Formula; Space group; measured; Theory; Atomic volume [Å3/atom]
Ti4Ta2NbVSi8; Cmmm; -; DFT (PBE); 15.0
ZrTiS4; P2_1/m; -; PET-OMAD-S (machine-learned potential); 18.1
PtPb; P6_3/mmc; volume 21.49 Å³/atom (diffraction); DFT (PBE); 23.1
TiAu4; I4/m; -; EAM (force field); 17.4